Computed values

A sheet of YHBrI was studied in LDA, where its calculated largest spacing between adjacent energy levels near the Fermi level equals 3.347 eV and its calculated E<sub>gap</sub> (HOMO-LUMO) equals 3.347 eV.
A Se atom occupying an Ag lattice site (Se<sub>Ag</sub>) (site 1 of 2) in orthorhombic silver thiophosphate (space group Pmn2<sub>1</sub>) (1/12 substitution) was studied in HSE, where its calculated largest spacing between adjacent energy levels near the Fermi level equals 1.658 eV, its calculated E<sub>gap</sub> (HOMO-LUMO) equals 0.821 eV, its total spin moment m<sub>s</sub> of the cell equals 1 Bohr magnetons and its maximum atom-resolved spin moment equals 0.342 Bohr magnetons. When undoped Ag3PS4 (Pmn21) is measured, the band gap is 2.43 eV (powder, diffuse reflectance).
Within HSE06+D3(BJ), a neutral Sn vacancy (site 1 of 2) in TiSnS4 (space group P3m1) (36-atom cell) (remark: doubtful: a hybrid seldom loses a moment, so this one has probably kept a false state from its start) is found to have a calculated largest spacing between adjacent energy levels near the Fermi level of 0.202 eV, a calculated E<sub>gap</sub> (HOMO-LUMO) of 0.000 eV, a total spin moment m<sub>s</sub> of the cell of 0.000 Bohr magnetons and a maximum atom-resolved spin moment of 0.001 Bohr magnetons.
Au substituting for Mg (site 2 of 3) in Mg3MoO6 (space group R3) (4.76% Au) was studied in HSE (remark: doubtful), where its calculated largest spacing between adjacent energy levels near the Fermi level equals 1.145 eV.